DFT results

Crystal	Space group	System	Theory	Remark	Result	lab value
trigonal CdZnSe2	P3m1, no. 156	-	GW (G₀W₀@PBE)	-	calculated smallest direct gap 1.593 eV	CdZnSe2 (alloy, F-43m): band gap = 2.1 eV (experimental value quoted from Adachi's 2009 compilation)
tetragonal ReSO6	I4/mmm, no. 139	at a pressure of 7.5 GPa	DFT (PBEsol)	-	lattice constant a 4.913 Å; lattice constant c 14.03 Å; density 6.163 g/cm³; mean distance to the nearest neighbour 1.650 Å; mean distance from the Re site to its 6 nearest neighbours 1.867 Å	-
WMoS2Te2	P-6m2	-	PBE+D3(BJ)	-	lattice constant a 3.302 Å; lattice constant c 12.95 Å; density 8.132 g/cm³; mean distance to the nearest neighbour 2.563 Å	-
rhombohedral CrMoN2	R-3m, no. 166	-	DFT (PBE)	not the ground state	density 7.622 g/cm³; mean distance to the nearest neighbour 2.096 Å; lattice constant a 2.946 Å; lattice constant c 15.30 Å; mean distance from the Cr site to its 6 nearest neighbours 2.066 Å	-
Pu2C3-type lutetium sesquicarbide	-	-	DFT (PBEsol)	-	density of states within about 0.4 eV of the Fermi level 0.314 states/eV per atom	-
tetragonal MnAu2	I4/mmm, no. 139	at a pressure of 10 GPa	DFT (PBE)	-	density of states within about 0.2 eV of the Fermi level 0.304 states/eV per atom; mean Fermi velocity 8.148 10⁵ m/s; spin polarisation near the Fermi level -0.48 %; largest spin moment on one atom 3.790 μB; Drude plasma energy (mean over directions) 6.514 eV; Drude plasma energy (in the basal plane) 6.650 eV	MnAu2 (I4/mmm) at ambient pressure: ordered moment = 3.6 μB (powder, for Mn, 0 K, neutron diffraction)
orthorhombic SrCaAsI	Pmm2, no. 25	(001) biaxial strain, ε = +1%	r2SCAN meta-GGA	-	volume 44.8 Å³ per atom	-
A15 Ti3Au	-	(001) biaxial strain, ε = +0.8%	DFT (PBEsol)	-	lowest optical phonon at the zone centre (negative if imaginary) 105.0 cm⁻¹	-